First-principles data

formula & space group & case & measured & theory & polycrystalline shear wave velocity [km/s] & Debye temperature from elastic constants [K] \\
\hline
InAlN2 & R3m & +1% biaxial strain in the (0001) plane & - & PBEsol & 3.711 & 523.6 \\
Mg2Si & Fm-3m & +1% uniaxial strain along [111] & unstrained Mg2Si (Fm-3m): Debye temperature = 450 K (300 K) & PBEsol & 4.795 & 567.7 \\
B2NP & P-4m2 & +1.5% uniaxial strain along [001] & - & PBEsol & 8.146 & 1295 \\
Cs3KBr4 & Pm-3m & - & - & PBEsol & 1.301 & 122.1 \\
La2AsP & P4/mmm & - & - & PET-OMAD-S (machine-learned potential) & 1.687 & 187.2 \\
delafossite silver indium oxide & - & +4.5% isotropic strain within the (0001) plane & - & PBEsol & 2.084 & 280.2 \\
SiGe & P$\bar{6}$m2 & +1.2% isotropic strain within the (0001) plane & - & PBEsol & 3.769 & 444.7 \\
GeSi$_3$ & Fmm2 & under uniaxial strain of -1% in the [100] direction & - & PBEsol & 3.759 & 447.2 \\
Mg$_3$ZnTe$_4$ & P$\bar{4}$3m & - & - & PET-OMAD-S (machine-learned potential) & 1.758 & 185.3 \\
Ba3Al3SiGe2H3 & R3 & - & - & PET-OMAD-S (machine-learned potential) & 2.833 & 339.4 \\
sphalerite (zinc sulfide) & - & +2% isotropic strain within the (001) plane & unstrained ZnS (F-43m): transverse speed of sound = 2.776 km/s (295 K, Voigt-Reuss-Hill average of measured elastic constants); unstrained ZnS (zincblende, F-43m): Debye temperature = 339 K (calorimetric, low-temperature limit) & PBEsol & 2.871 & 355.2 \\
AgIr$_3$ & Pm$\bar{3}$m & - & - & PET-OMAD-S (machine-learned potential) & 2.417 & 329.6 \\
ordered Rb0.25K0.75Cl & No. 221 & - & Rb0.25K0.75Cl (alloy, rock salt, Fm-3m): transverse speed of sound = 1.986 km/s (300 K, Hill average from single-crystal constants, resonance), Debye temperature = 207.1 K (300 K, from elastic constants, Hill average from single-crystal constants, resonance) & PBEsol & 2.049 & 214.5 \\
La$_3$LuS$_4$ & Pm$\bar{3}$m & - & - & PET-OMat-S (machine-learned potential) & 2.170 & 251.2 \\
InGaAlP$_3$ & P3m1 & - & - & PBEsol & 3.303 & 391.1 \\
RbYS$_2$ & R$\bar{3}$m & -2% isotropic strain within the (0001) plane & - & PBEsol & 2.798 & 313.7 \\
rock-salt CdTe & Fm-3m & - & CdTe (cubic, F-43m): Debye temperature = 160 K; CdTe (zincblende, F-43m): transverse speed of sound = 1.7 km/s (300 K) & PBEsol & 1.720 & 191.2 \\
HfTa$_3$C$_4$ & Pm$\bar{3}$m & - & - & PET-OMAD-S (machine-learned potential) & 3.362 & 497.6 \\
Ta$_4$AsP$_3$ & C2 & - & - & PBEsol & 3.248 & 427.6 \\
GaBAs$_2$ & R3m & +2.4% isotropic strain within the (0001) plane & - & PBEsol & 3.414 & 422.7 \\
ScGaN$_2$ & P3m1 & +1.5% isotropic strain within the (0001) plane & - & PBEsol & 3.499 & 498.3 \\
NaLi3Br4 & Pm-3m & - & - & PBE & 2.095 & 244.2 \\
Na$_4$ICl$_3$ & Pm$\bar{3}$m & - & - & PET-OMAD-S (machine-learned potential) & 2.177 & 245.3 \\
Hg$_4$TeSe$_3$ & P$\bar{4}$3m & - & - & PBE & 1.317 & 138.5 \\
HfTiB$_4$ & Pmmm & - & - & PET-OMAD-S (machine-learned potential) & 5.209 & 814.7 \\
La$_4$PTe$_3$ & Pm$\bar{3}$m & - & - & LDA & 2.246 & 238.8 \\
Hg$_4$TeS$_3$ & P$\bar{4}$3m & - & - & PBE & 1.373 & 149.3 \\
Na$_3$Li$_3$Sb$_2$ & P$\bar{6}$m2 & - & - & PBEsol & 2.128 & 243.0 \\
TaTi$_3$C$_4$ & Pm$\bar{3}$m & - & - & PBEsol & 5.190 & 787.6 \\
TaNb$_2$B$_6$ & R$\bar{3}$m & - & - & PBE & 4.925 & 772.7 \\
MgZnSe$_2$ & R$\bar{3}$m & +1% isotropic strain within the (0001) plane & - & PBEsol & 2.197 & 272.5 \\
Mg$_6$Sb$_3$As & Cm & - & - & PET-OMAD-S (machine-learned potential) & 2.002 & 230.3 \\